First-principles data

crystal & symmetry & system & experiment & functional & remark & result \\
\hline
barium fluoride & P6_3/mmc & - & - & DFT-LDA & - & CBM effective mass 0.54 m0 \\
Al3InN3Sb & Cm & - & - & GGA-PBEsol & without LO-TO splitting & highest-frequency Γ mode without LO–TO splitting 796 cm^-1 \\
SnAgZr6 & Pm-3 & - & - & HSE & - & average DOS within approximately ±0.2 eV of the Fermi level 0.404 states/eV per atom \\
In2CuAg2 & C2/m & +3% biaxial strain in the (010) plane & - & DFT-LDA & - & average DOS within approximately ±0.2 eV of the Fermi level 0.300 states/eV per atom; elastic strain energy 13.78 meV atom⁻¹; avg. in-plane stress (+ = tension) 3.617 GPa \\
ZrBaN2 & I-42d & - & - & OFR2 & - & V/N 19.0 Å3/atom \\
MnNb3 & P4/nmm & - & - & r²SCAN & not the ground state & total magnetic moment per atom 0.73 Bohr magnetons per atom \\
PbMoTiC & P6_3mc & - & - & GGA-PBEsol & - & average DOS within approximately ±0.2 eV of the Fermi level 0.406 states/eV per atom; isotropic shear modulus μ (Hill approximation) 72.12 GPa; VRH-averaged elastic modulus E 183.9 GPa; elastic stiffness coefficient c11 227.6 GPa; elastic stiffness coefficient c12 74.53 GPa; elastic stiffness coefficient c13 99.08 GPa \\
CoUP2 & I4/mmm & - & - & HSE & doubtful: it includes the strain energy of another functional's geometry & ΔH_f -0.93 eV per atom \\
Mg4Pd2Y3 & C2/m & - & - & GGA-PBEsol & - & ΔH_f -0.42 eV per atom \\
In3GaP2As2 & Amm2 & - & - & HSE & - & calculated E_gap 0.80 eV \\
NbCuSe3 & R-3 & - & - & EV93 & - & R(589 nm) 44.02 %; refractive index at 589 nm 2.584; 589 nm extinction coefficient 2.370; refractive index at 193 nm 1.717; 193 nm extinction coefficient 1.649 \\
Ca4As2HBr & R-3m & - & - & PBEsol+D3 & - & bulk elastic modulus 36 GPa \\
A15 Mo3Si & Pm-3n & -1.5% uniaxial strain along [001] & unstrained Mo3Si (Pm-3n): volume = 14.58 Å³/atom (diffraction) & GGA-PBEsol & - & V/N 14.3 Å3/atom \\
TaWV2C4 & C2/m & - & - & GGA-PBEsol & - & isotropic shear modulus μ (Hill approximation) 213.2 GPa; VRH-averaged elastic modulus E 527.9 GPa; polycrystalline Poisson's ratio ν (Hill average) 0.238; v_L (polycrystal) 7.508 km/s; transverse acoustic velocity v_T in polycrystalline form 4.402 km/s; θ_D^el 681.0 K \\
Cu3Ti & Pmmn & - & - & GGA-PBEsol & - & lattice parameter along the a axis 4.254 angstrom; lattice parameter b 5.363 angstrom; c-axis lattice parameter 4.367 angstrom; density ρ 7.951 g/cm³; mean NN distance 2.513 angstrom \\
Ru2Bi3ScO9 & C2/m & - & - & r²SCAN & - & average DOS within approximately ±0.4 eV of the Fermi level 0.271 states/eV per atom; spin polarisation in the vicinity of the Fermi level -71.86 %; maximum local spin moment 0.759 μB \\